First-principles data

MgIn2Ga (I-4m2), (110) slab, 8.8 Å thick film by r²SCAN → surface energy σ 0.56 J/m2
ScCoGe (P-62m), (10-10) slab, 5.5 Å thick film by PBEsol → work function φ 3.51 eV
LaYNi2Ge4 (Amm2), (110) slab, 7.4 Å thick film by HSE06 → density of states within about 0.2 eV of the Fermi energy 0.370 states/eV per atom
LiNi2Si (Fm-3m), (110) slab, 9.7 Å thick film by PBEsol → density of states within about 0.2 eV of the Fermi energy 0.547 states/eV per atom
ordered Rb0.5Li0.5Br (Immm), (100) slab, 8.5 Å thick film by HSE06 → electron affinity χ 1.75 eV
monoclinic germania (P21/c), (001) slab, 9.6 Å thick film by HSE06 → computed minimum vertical band gap 4.014 eV [measured: bulk GeO2 (rutile, P42/mnm): band gap 4.68 eV (10 K, optical absorption)]
Mo2P3 (P-6m2), Se_{P} (6-fold site), 1/21 substitution by PBEsol → substitution energy 1.64 eV
LaZnAsN (P63mc), (11-20) slab, 8.0 Å thick film by HSE06 → work function φ 4.25 eV